## LaY$_4$ (I4/m)
DFT (PBEsol) results
lowest zone-center optical phonon frequency (negative if imaginary): 72.19 cm^-1

## Ti4CoNiAl5 (Pm), -1% biaxial strain in the (010) plane
DFT (r2SCAN) results
unit-cell edge length a: 6.731 Å
b lattice parameter: 2.992 Å
unit-cell edge length c: 8.276 Å
ρ: 4.436 g/cm3
nearest-neighbor distance averaged over all atoms: 2.490 Å
smallest first-neighbour distance of nickel: 2.428 Å

## AlGaN$_2$ (P3m1), uniaxially strained by -2.4% along [11$\bar{2}$0]
DFT (r2SCAN) results
calculated lowest direct band-gap energy E$_{dir}$: 2.811 eV

## LiAgC2 (P-6m2), +1.5% biaxial strain in the (0001) plane
DFT (PBEsol) results
mean atomic volume: 16.6 A^3/atom

## ScAs (P63/mmc)
hybrid DFT (HSE06) results
mean atomic volume: 21.1 A^3/atom
expt.: ScAs (Fm-3m): volume 20.39 Å³/atom (diffraction)

## Be$_8$CoIrAl$_2$ (P$\bar{4}$m2), uniaxially strained by -0.5% along [100]
PBEsol0 results
remark: doubtful: the k-points may have missed a band edge, or a crossing of bands
calculated VBM–CBM gap: 1.35 eV

## CH$_4$As$_2$Te (P2$_1$/c)
r2SCAN+D3(BJ) results
harmonic mean of the directional hole effective masses: 3.759 m_0

## Y$_2$SbTe (Fd$\bar{3}$m)
DFT (r2SCAN) results
formation energy from the elements: -1.52 eV/atom

## defect chalcopyrite HgGa2S4 (I-4)
DFT (r2SCAN) results
mean atomic volume: 22.9 A^3/atom
expt.: volume 22.21 Å³/atom (diffraction)

## Zr$_2$PdLi$_3$Al$_2$ (P3m1)
hybrid DFT (HSE06) results
remark: doubtful: this method may have relaxed the cell to another structure than the given one
formation energy from the elements: -0.19 eV/atom

## C12H12O4 (C2/m), at 1.5 GPa
DD-r2SCANH results
calculated lowest direct band-gap energy E$_{dir}$: 7.741 eV

## GaTaO4 (P-421m)
hybrid DFT (HSE06) results
energy per atom referenced to the Cmmm atomic arrangement: 3.029 meV atom⁻¹